triclinic Al2 In2 Li4 S5 Se3 [P1, no. 1] by ωB97X -> calculated band gap 8.1 eV
tetragonal Cu3 Zn4 [I4/mmm, no. 139] by AM05 -> DOS near EF (about ±0.2 eV) 0.222 states/eV per atom
orthorhombic As1 In2 P1 S6 [Imm2, no. 44] by optPBE-vdW -> calculated band gap 0.8 eV
trigonal Al2 As3 Ga1 [P3m1, no. 156], under biaxial strain of +2.4% in the (0001) plane by MGGAC -> CBM effective mass 0.20 m_0
Na3PSe4 [Pmn21] by PBEsol -> formation energy -0.7 eV/atom
monoclinic S4 Se2 Sn2 Zr1 [C2/m, no. 12], under biaxial strain of +1.5% in the (001) plane by PET-MAD-S 1.6+D3(BJ) (machine-learned potential) -> mean atomic volume 24 Å³ per atom
1T-SiTe2 [P-3m1] by mBEEF -> 589 nm reflectivity 37.11 %, refractive index at a wavelength of 589 nm 3.715, k (589 nm) 1.182, refractive index at a wavelength of 193 nm 1.376, k (193 nm) 2.222
tetragonal Bi2 Cl1 Gd1 O4 [P4/mmm, no. 123], under biaxial strain of -2% in the (001) plane by LDA (VWN) -> maximum spin magnetic moment on a single atom 6.895 Bohr magnetons
monoclinic Cd1 K1 Li1 S2 [C2/m, no. 12] by HSE06 -> calculated direct band gap 2.998 eV, orientationally averaged effective hole mass (harmonic average) 0.809 m_0
Li10SiP2Se12 [P42mc], +0.5% uniaxial strain along [100] by r2SCAN (remark: doubtful) -> orientationally averaged effective hole mass (harmonic average) 2.724 m_0
hexagonal Au1 Hf1 Zn4 [P6/mmm, no. 191], [0001] axis strained uniaxially by -0.8% by HSE06 -> DOS near EF (about ±0.2 eV) 0.284 states/eV per atom
monoclinic Ga3 Se4 Te2 Tl3 [Cm, no. 8] by r2SCAN+D3(BJ) -> formation energy -0.4 eV/atom
monoclinic Ag1 Cu4 Ni3 [P2/m, no. 10] by PET-OMat-S (machine-learned potential) -> mean atomic volume 12 Å³ per atom
monoclinic B8 Mn1 Re1 [P2/m, no. 10] by PET-OMat-S (machine-learned potential) -> formation energy -0.2 eV/atom
Sn2Ge2SeTe3 [Cm] by GLLB-SC -> calculated direct band gap 0.805 eV
Au5Sn [P2/m] by r2SCAN -> mean atomic volume 18 Å³ per atom [measured: Au5Sn (R32): volume 17.88 Å³/atom (diffraction)]
monoclinic Al2 Ni1 [C2/m, no. 12], under biaxial strain of -0.75% in the (100) plane by r2SCAN -> a-axis length 13.39 Å, lattice constant b 2.758 Å, c 4.426 Å, mass per unit volume 4.755 g/cm^3, mean NN distance 2.480 Å, shortest Ni–X distance (X in the first shell) 2.451 Å
orthorhombic Se1 Ta1 Te3 [Ama2, no. 40] by HSE06 -> bulk modulus 43 GPa
orthorhombic In2 Se1 Sn1 [Pmn2_1, no. 31] by r2SCAN -> mean atomic volume 33 Å³ per atom
monoclinic Ag2 S1 Te2 [C2/m, no. 12], [010] axis strained uniaxially by -3% by PET-OMat-S (machine-learned potential) -> E_strain 2.354 meV per atom, σ (uniaxial, tension positive) -0.901 GPa
orthorhombic Co1 Ni2 Ta1 [Amm2, no. 38], (001) in-plane biaxial strain of +3%, no out-of-plane cell relaxation by r2SCAN -> mean NN distance 2.506 Å, shortest Ni–X distance (X in the first shell) 2.487 Å, distance from nickel to the furthest atom in its first coordination sphere 2.815 Å
orthorhombic Pb1 S2 Sn1 [Amm2, no. 38], under biaxial strain of -1% in the (001) plane by r2SCAN (remark: doubtful) -> orientationally averaged effective hole mass (harmonic average) 0.209 m_0
C6FI2N3O6 [C2] by rVV10 -> calculated band gap 1.6 eV
hexagonal Co1 Sb2 W1 [P6_3/mmc, no. 194] by HSE06 -> calculated band gap 0.0 eV